Q: What does PBE0 give for cubic indium oxide?
A: The C33 is 262 GPa, the C44 is 67.2 GPa and the C66 is 67.2 GPa.

Q: What does optB88-vdW give for rutile germanium dioxide in #136?
A: The unit cell dimension a is 4.460 Å and the cell length c is 2.907 Å.
In experiments on it, a = 4.395, c = 2.86 Å (X-ray diffraction).